First-principles data

## NbSi [P213], (001) surface, 5.0 Å film
optB88-vdW results
work function: 3.8 eV

## Rb2TeCl6 [I4/m], In substituting for Te, 1 in 4
DD-RSH-CAM results
net spin moment of the cell: 1 μB
largest spin moment on one atom: 0.113 μB

## Hf5Mn4Fe [P4/mmm]
SevenNet-0 (machine-learned potential) results
remark: without LO-TO splitting
highest zone-center phonon: 201 cm-1

## Zr3Au (110) surface [P4/mmm], 4.5 Å thick layer
HSE06 results
calculated band gap: 0.0 eV
measured: bulk Zr3Au (Pm-3n): band gap 0 eV (a metal, no gap)

## ordered TiV2Mo0.5W0.5Si2 [Cm]
r2SCAN results
bulk modulus: 189 GPa

## V8Pd [I4/mmm]
r2SCAN results
density: 7.066 g/cm³
mean distance to the nearest neighbour: 2.550 Å
lattice constant a: 8.899 Å
lattice constant c: 3.050 Å
mean distance from V to its 8 nearest neighbours: 2.587 Å

## delafossite RhPdO2, neutral vacancy on the Rh sublattice, 28-atom supercell
PBEsol results
density of states within about 0.4 eV of the Fermi level: 0.527 states/eV per atom

## Li2AuSn2 [I4_1/amd]
BEEF-vdW results
density of states within about 0.2 eV of the Fermi level: 0.263 states/eV per atom

## Cd5S4Se [R-3m], (11-20) surface, 7.7 Å film
r2SCAN results
electron affinity: 4.7 eV

## WVS3Se [Imm2]
r2SCAN results
density of states within about 0.4 eV of the Fermi level: 0.134 states/eV per atom
spin polarisation near the Fermi level: -54.05 %
largest spin moment on one atom: 1.011 μB

## Ru6GaGe [P-6m2]
PBEsol results
formation energy: 0.1 eV/atom

## SrAu2AgZn2 (11-20) surface [P-3m1], 6.7 Å thick layer
HSE06 results
remark: doubtful
density of states within about 0.2 eV of the Fermi level: 0.232 states/eV per atom